W2Si3Ge (space group Amm2)
functional: MACE-MPA-0 (machine-learned potential)
softest optical mode frequency at q = 0 (negative if unstable): 125.8 cm^-1

InGaSeTe (space group R3m), under +1% of biaxial strain in the (0001) plane (on the ordered crystal's own axes)
functional: hybrid DFT (HSE06)
calculated widest gap in the density of states around EF: 0.425 eV
calculated energy of the lowest unoccupied state relative to the highest occupied state: 0.425 eV

2H-S2W, nanosheet, 1-layer slab
functional: rev-vdW-DF2
calculated energy gap: 1.88 eV
experiment: S2W (2H monolayer, P63/mmc): optical gap 1.95 eV (monolayer, film, 280 K, photoluminescence)

ordered SnS1.5Se0.5 (space group P3m1), S_{Se}⁰ (site 1 of 2), 36-atom cell, μi = μi(pure element)
functional: PET-MAD-S 1.6+D3(BJ) (machine-learned potential)
defect formation energy: -0.33 eV

SrSO3 (space group P21/m)
functional: DFT-PBE
ρ_calc: 3.768 g/cc
average nearest-neighbour interatomic distance: 1.767 Å
lattice parameter a: 4.478 Å
b: 5.341 Å
unit-cell edge length c: 6.459 Å
β angle of the conventional unit cell: 106.9 °
experiment: SrSO3 (orthorhombic): density 3.9 g/cm³

AgCa (space group R-3m)
functional: DFT (LDA)
C33: 94.71 GPa
C44: 21.73 GPa
Poisson's ratio (Hill): 0.299
longitudinal sound velocity vl (polycrystalline): 3.968 km s⁻¹
transverse elastic wave velocity in the polycrystal: 2.124 km s⁻¹
Debye temperature from elastic constants: 249.2 K

chalcopyrite MgP2Si (space group I-42d), (110) face, thickness t = 16.2 Å
functional: DFT (LDA)
calculated direct band gap: 1.147 eV
experiment: bulk MgP2Si (chalcopyrite, I-42d): band gap 2.03 eV

Fe, (001) thin film, ≈14 Å thick, Fe → Cu substitution at the outermost Fe sites
functional: DFT (r2SCAN)
magnetization M: 1.98 μB per atom

BrN2ScV2 (space group P-6m2)
functional: DFT (r2SCAN)
near-Fermi-level density of states (DOS, window half-width ≈ 0.4 eV): 0.756 states/eV per atom

CuPt-ordered Ga0.5Al0.5As, Sn_{Ga}, 1 out of 7
functional: DFT-PBE
calculated widest gap in the density of states around EF: 0.707 eV
calculated energy of the lowest unoccupied state relative to the highest occupied state: 0.000 eV

RuNiAgAl2 (space group I4mm), Pd substituting for Ru, 1 in 5
functional: AM05
remark: doubtful: it includes the strain energy of another functional's geometry
energy of substitution: -1.19 eV

zinc-blende AlAs (space group F-43m)
functional: DFT-PBEsol
volume per atom: 22.9 Å³/atom
experiment: volume 22.67 Å³/atom (diffraction)

GaF3 (space group R-3c), neutral F interstitial, 32-atom cell
functional: HSE06@PBE
calculated energy of the lowest unoccupied state relative to the highest occupied state: 4.544 eV
M_tot per cell: 1 μ_B
largest local magnetic moment (spin contribution): 0.535 μ_B

1T-S2Ti, Ti_{i}⁰, Ti-rich environment, 27 atoms per supercell
functional: SevenNet-0 (machine-learned potential)
remark: doubtful: it includes the strain energy of another functional's geometry
defect formation energy: -3.06 eV

wurtzite CSi, (10-10) face, slab thickness 16.0 Å, H-passivated
functional: HSE06@PBE
calculated energy gap: 3.50 eV
experiment: bulk CSi (2H, P63mc): band gap 3.3 eV

ordered Sc0.5Al0.5N (space group R-3m), Al_{Sc}⁰, 28-atom cell, μi = μi(pure element)
functional: MACE-MPA-0 (machine-learned potential)
defect formation energy: 1.65 eV

NaNO2 (space group Imm2), C substituting for N, 12.5% C
functional: DFT-PBE
M_tot per cell: 1.001 μ_B
largest local magnetic moment (spin contribution): 0.262 μ_B

ordered Sn0.125Si0.375Ge0.5 (space group Pmm2), As_{Ge} (next to 2 Si and 2 Sn), 6.25% As doping
functional: DFT (r2SCAN)
calculated widest gap in the density of states around EF: 0.291 eV
calculated energy of the lowest unoccupied state relative to the highest occupied state: 0.000 eV

Al3BIn2N6 (space group P1)
functional: DFT-PBEsol
volume per atom: 10.9 Å³/atom

ordered Ga0.5Al0.5P0.5Sb0.5 (space group R3m), (11-20) face, thickness t = 6.2 Å
functional: PET-OMat-S (machine-learned potential)
surface formation energy: 0.56 J/m^2

ordered Bi2S0.5Se2.5, Sn_{Bi} (site 2 of 4) in a sheet, 1 out of 8
functional: DFT-PBEsol
remark: doubtful: the moment doesn't fit the electron count, so bands are partly filled on this k-mesh
M_tot per cell: 0.772 μ_B
largest local magnetic moment (spin contribution): 0.156 μ_B

GeSSe (space group P3m1), sheet, 3 layers
functional: r2SCAN+D3(BJ)
cleavage energy: 0.34 J/m^2

ordered Sn0.5Si1.5GeC (space group P3m1), Sb_{Sn}, 1 out of 4
functional: DFT (r2SCAN)
energy of substitution: 1.45 eV

ordered Ba3Sn0.5Si0.5O5 (space group I-42m)
functional: rigid-ion Morse (force field)
VRH shear modulus G: 31.97 GPa
E_Hill: 80.73 GPa
highest zone-center phonon frequency of the computed cell: 847.4 cm^-1

Ge2Ni2Sr (space group I4/mmm), (100) face, thickness t = 8.3 Å
functional: vdW-DF-C09
near-Fermi-level density of states (DOS, window half-width ≈ 0.2 eV): 0.565 states/eV per atom

sinoite (N2OSi2), (010) face, thickness t = 8.3 Å
functional: DFT-PBE
surface formation energy: 2.02 J/m^2

Hf3N6Nb2Ta (space group P3m1), V_{Nb}⁰ (site 2 of 2), 48-atom cell, μi = μi(pure element)
functional: DFT (r2SCAN)
remark: doubtful: it includes the strain energy of another functional's geometry
defect formation energy: 1.80 eV

ordered InP0.5As0.5 (space group P-4m2), V_{As}⁰, 32-atom cell, μi = μi(pure element)
functional: revPBE
remark: doubtful: it includes the strain energy of another functional's geometry
defect formation energy: 2.06 eV

ordered GaTe0.5Se0.5 (space group P-3m1), nanosheet, N = 2 layers
functional: optB86b-vdW
E_vac − E_VBM: 5.51 eV

ordered AlP0.2As0.6Sb0.2 (space group R3m), (11-20) face, thickness t = 6.0 Å
functional: DFT (LDA)
surface formation energy: 0.87 J/m^2

S2Si, nanosheet
functional: DFT-PBEsol
lattice parameter a: 3.344 Å
z_max − z_min of the atomic positions: 2.706 Å

AgAlO2 (space group P63/mmc), neutral Al-on-Ag antisite, 32-atom cell, from the pure elements
functional: PET-OMat-S (machine-learned potential)
defect formation energy: -0.93 eV